We ran PBE+D3(BJ) on Se substituting for S (site 1 of 4) in WMo3S8 (Pmm2) (1 in 16) and found that its lattice constant a is 3.157 Å, its lattice constant b is 12.15 Å, its lattice constant c is 5.470 Å, its mean distance from the doped site to its 3 nearest neighbours is 2.523 Å and its change in volume per atom is 0.941 %.
We ran DFT (PBEsol) on cubic W3Re (Pm-3n) and found that its lattice constant a is 4.993 Å. Measurements on W3Re (A15, Pm-3n) find a = 5.018 Å (film).
When orthorhombic GeSi3O8 (Immm) is calculated with DFT (PBE), the lattice constant a is 5.497 Å, the lattice constant b is 6.050 Å, the lattice constant c is 6.104 Å, the density is 4.660 g/cm³, the mean distance to the nearest neighbour is 1.789 Å and the mean distance from Si to its 6 nearest neighbours is 1.808 Å.
We ran DFT (PBEsol) on a Br atom occupying a S lattice site (Br_S) in zincblende zinc sulphide (1 in 16) and found that its lattice constant a is 5.415 Å, its mean distance from the doped site to its 4 nearest neighbours is 2.633 Å and its change in volume per atom is 3.214 %.
When a film with its surfaces parallel to the (11-20) planes of magnesium telluride (about 9 Å thick) is calculated with DFT (PBEsol), the lattice constant a is 7.415 Å, the lattice constant b is 7.901 Å, the mean distance to the nearest neighbour is 2.738 Å and the height between the outermost atoms is 7.262 Å.
We ran DFT (PBE) on a Ge atom occupying an Al lattice site (Ge_Al) in hexagonal Sc2Al (P63/mmc) (1 in 12) and found that its lattice constant a is 4.893 Å, its lattice constant c is 6.142 Å, its mean distance from the doped site to its 11 nearest neighbours is 3.076 Å and its change in volume per atom is -0.599 %.
We ran DFT (PBE) on trigonal magnesium silicon nitride (P3m1) and found that its lattice constant a is 3.108 Å, its lattice constant c is 5.303 Å, its density is 3.009 g/cm³, its mean distance to the nearest neighbour is 1.793 Å and its mean distance from Si to its nearest neighbour is 1.645 Å. Experiment gives MgSiN2 (Pna21) a density of 3140 kg/m³ (ceramic, 300 K).
We ran PBE+D3(BJ) on CdZnCl4 (C2/m) and found that its lattice constant a is 15.78 Å, its lattice constant b is 3.692 Å, its lattice constant c is 11.93 Å, its density is 3.826 g/cm³, its mean distance to the nearest neighbour is 2.513 Å and its β of the conventional cell is 127.0 °.
When orthorhombic HZO (Pmmn) is calculated with DFT (PBEsol), the lattice constant a is 3.573 Å, the lattice constant b is 3.573 Å and the lattice constant c is 10.31 Å.
We ran DFT (PBE) on Zn3V2O8 (Cmce) and found that its lattice constant a is 6.173 Å, its lattice constant b is 11.71 Å and its lattice constant c is 8.347 Å. When it is measured, a = 6.088, b = 11.489, c = 8.28 Å (single crystal, single-crystal X-ray diffraction, on the paper's own axes).
We ran DFT (PBE) on Hf2ZrCN2 (P-3m1) and found that its lattice constant a is 3.251 Å, its lattice constant c is 7.952 Å, its density is 11.14 g/cm³, its mean distance to the nearest neighbour is 2.295 Å and its shortest distance between two atoms is 2.288 Å.
When a B atom occupying a C lattice site (B_C) in cubic titanium monocarbide (1 in 27) is calculated with DFT (PBE), the lattice constant a is 4.340 Å, the mean distance from the doped site to its 6 nearest neighbours is 2.214 Å and the change in volume per atom is 0.420 %.
When a Ga atom occupying a Si lattice site (Ga_Si) (site 4 of 5) in monoclinic GeSi5N8 (Pm) (20% Ga) is calculated with DFT (r2SCAN), the lattice constant a is 7.766 Å, the lattice constant b is 2.969 Å, the lattice constant c is 7.846 Å, the mean distance from the doped site to its 4 nearest neighbours is 1.858 Å and the change in volume per atom is 4.798 %.
When a Zr atom occupying a Nb lattice site (Zr_Nb) in rhombohedral Li2TaNbO6 (R3) (1 in 4) is calculated with DFT (PBE), the lattice constant a is 5.207 Å, the lattice constant c is 14.05 Å, the mean distance from the doped site to its 6 nearest neighbours is 2.098 Å and the change in volume per atom is 1.351 %.
When an In atom occupying a Cd lattice site (In_Cd) (site 1 of 2) in monoclinic Mg2Cd3ZnTe6 (P2) (1 in 6) is calculated with DFT (PBE), the lattice constant a is 6.569 Å, the lattice constant b is 6.565 Å, the lattice constant c is 10.29 Å, the mean distance from the doped site to its 4 nearest neighbours is 2.962 Å and the change in volume per atom is 1.582 %.
We ran DFT (PBE) on zincblende iron mononitride (F-43m) (remark: doubtful) and found that its lattice constant a is 4.250 Å, its density is 6.044 g/cm³, its mean distance to the nearest neighbour is 1.840 Å and its shortest distance between two atoms is 1.840 Å. In the lab, FeN (F-43m) shows a = 4.307 Å (zincblende).
We ran rVV10 on orthorhombic AuHO2 (Pmn21) and found that its lattice constant a is 3.110 Å, its lattice constant b is 6.707 Å, its lattice constant c is 4.578 Å, its density is 7.997 g/cm³, its mean distance to the nearest neighbour is 1.406 Å and its mean spacing of the layers is 3.353 Å.
We ran DFT (PBEsol) on a C atom occupying a N lattice site (C_N) in trigonal Li2MnN2 (P-3m1) (1 in 18) and found that its lattice constant a is 2.989 Å, its lattice constant c is 5.335 Å, its mean distance from the doped site to its 6 nearest neighbours is 1.988 Å and its change in volume per atom is 0.452 %.
When CaCl2-type germania (under -1% of biaxial strain in the (100) plane) is calculated with DFT (PBEsol), the lattice constant a is 4.386 Å, the lattice constant b is 4.499 Å and the lattice constant c is 2.857 Å.
We ran DFT (PBEsol) on Zn substituting for Ga in SrLaGaO4 (I4mm) (1 in 5) and found that its lattice constant a is 3.833 Å, its lattice constant c is 12.57 Å, its mean distance from the doped site to its 6 nearest neighbours is 2.029 Å and its change in volume per atom is 0.285 %.
We ran DFT (PBE) on a Sn atom occupying a Bi lattice site (Sn_Bi) in cubic La4BiSb3 (Pm-3m) (1 in 4) and found that its lattice constant a is 6.565 Å, its mean distance from the doped site to its 6 nearest neighbours is 3.277 Å and its change in volume per atom is -0.312 %.
When trigonal Sn2Si3C5 (P3m1) is calculated with DFT (PBE), the lattice constant a is 3.298 Å and the lattice constant c is 13.59 Å.
We ran DFT (PBEsol) on trigonal HfTiCN (P3m1) and found that its lattice constant a is 3.073 Å, its lattice constant c is 5.267 Å, its density is 9.728 g/cm³, its mean distance to the nearest neighbour is 2.187 Å and its mean distance from Ti to its 6 nearest neighbours is 2.174 Å.
We ran DFT (PBE) on a S atom occupying an As lattice site (S_As) in wurtzite aluminum arsenide (P63mc) (1 in 18) and found that its lattice constant a is 4.060 Å, its lattice constant c is 6.594 Å, its mean distance from the doped site to its 4 nearest neighbours is 2.478 Å and its change in volume per atom is -0.220 %.